WC predicts that intermetallic K$_{2}$Cu [P6/mmm] has an atomic volume of 34.0 A^3/atom. PET-OMat-S (machine-learned potential) predicts that In$_{3}$Sb$_{2}$As [I4/mmm] has an atomic volume of 27.3 A^3/atom. PBEsol gives B19 NbPt an atomic volume of 15.9 A^3/atom. CHGNet 0.3.0 (machine-learned potential) gives Mn$_{2}$AlB$_{2}$ MAB phase [Cmmm] an atomic volume of 9.3 A^3/atom. Experiment gives it a volume of 9.35 Å³/atom (diffraction). MS2 gives RbAlBiH (rubidium aluminum bismuth hydride) [P3m1] an atomic volume of 28.2 A^3/atom. PBEsol predicts that brannerite-type ZnV$_{2}$O$_{6}$ (+3% biaxial strain in the (010) plane) has an atomic volume of 11.3 A^3/atom. Experiment gives unstrained ZnV2O6 (C2) a volume of 11.07 Å³/atom (diffraction). r2SCAN gives MgNiC$_{2}$O$_{6}$ [R$\bar{3}$] an atomic volume of 9.1 A^3/atom. PBEsol gives HgTe (mercury telluride) [P6$_{3}$/mmc] an atomic volume of 33.5 A^3/atom. As measured, HgTe (F-43m) has a volume of 34.01 Å³/atom (diffraction). PET-OMat-S+D3(BJ) (machine-learned potential) gives YAuOS [Cmme] an atomic volume of 17.1 A^3/atom. LDA gives In$_{2}$AlN$_{3}$ (indium aluminum nitride) [P3m1] (+1% uniaxial strain along [0001]) an atomic volume of 13.6 A^3/atom. HSE06 gives intermetallic Sc$_{2}$Cu$_{2}$Al [Immm] an atomic volume of 17.5 A^3/atom. CHGNet 0.3.0+D3(BJ) (machine-learned potential) gives beta-CuCNS [P6$_{3}$mc] (-3% uniaxial strain along [11-20]) an atomic volume of 15.8 A^3/atom. As measured, unstrained CuCNS (Pbca) has a volume of 16.53 Å³/atom (diffraction).